[PBEsol] TaV₄Mo (F4̄3m, no. 216): lattice constant a = 6.994 Å, density = 9.334 g/cm³, mean distance to the nearest neighbour = 2.615 Å
[PBEsol] Pt₃Fe (Cmmm, no. 65), biaxially strained by +1.5% in the (001) plane: magnetic moment = 1.00 μB/atom [experimental value: unstrained Fe0.25Pt0.75 (alloy, Fm-3m): saturation moment per atom = 0.94 μB (4.2 K, magnetization)]